At the r²SCAN level, Zr₃Ga₅ (Cmcm) shows a volume of 18 Å³/atom.
At the r2SCAN+rVV10 level, MgBeSi2P4 (I-4) shows a volume of 19 Å³/atom.
According to r²SCAN, Zr₁₀Sn₃Bi₃ (P6̄2m) has a volume of 23 Å³/atom.
At the r2SCAN+rVV10 level, Gd2SnI2 (R-3m) shows a volume of 36 Å³/atom.
According to r2SCAN+rVV10, BaCdF₄ (Cmc2₁) has a volume of 17 Å³/atom.
According to HSE06, Ca₂In₂O₅ (Pnma) has a volume of 14 Å³/atom.
According to r²SCAN, T2-phase Nb₅GeB₂ has a volume of 14 Å³/atom.
At the r2SCAN0 level, BaSr2O3 (P-3m1) shows a volume of 18 Å³/atom.
According to r²SCAN, Mn₃AsH (P4/mmm) has a volume of 12 Å³/atom.
At the r²SCAN level, Ho₂Fe₃Al (R3̄m) shows a volume of 17 Å³/atom.
According to r²SCAN, In₃SbTe₂ (Immm) has a volume of 29 Å³/atom.
At the GGA-PBEsol level, Sc₂N (R3̄m) shows a volume of 16 Å³/atom.
At the r2SCAN+rVV10 level, CdIn₂Se₄ (I4̄2m) shows a volume of 28 Å³/atom.
At the r2SCAN+rVV10 level, o-SiP shows a volume of 21 Å³/atom. In experiments on SiP (Cmc21), the volume is 20.64 Å³/atom (293 K, diffraction).
At the r²SCAN level, AcSb (Fm3̄m) shows a volume of 39 Å³/atom.
At the r²SCAN level, sodalite-type Ca₄Al₆O₁₃ shows a volume of 15 Å³/atom. Measurements on it find a volume of 15.12 Å³/atom (diffraction).
According to r²SCAN, LaPd₂Si (Pnma) has a volume of 19 Å³/atom.
At the r²SCAN level, NpRh₄Zn₃ (P4/mmm) shows a volume of 15 Å³/atom.
According to GGA-PBEsol, Pd₃Sn₄ (C2/m) has a volume of 20 Å³/atom.
According to r2SCAN+rVV10, Y₅SbTe₄ (I4/mmm) has a volume of 29 Å³/atom.
At the r²SCAN level, ordered Ge₀.₅Si₀.₅O₂ (C222₁) shows a volume of 14 Å³/atom.
At the r2SCAN+rVV10 level, La₄Cu₂O (C2/m) shows a volume of 24 Å³/atom.
According to r²SCAN, HgIn₄P₄S (I4̄) has a volume of 26 Å³/atom.
At the r²SCAN level, Ga₄Al₂O₉ (C2/m) shows a volume of 10 Å³/atom.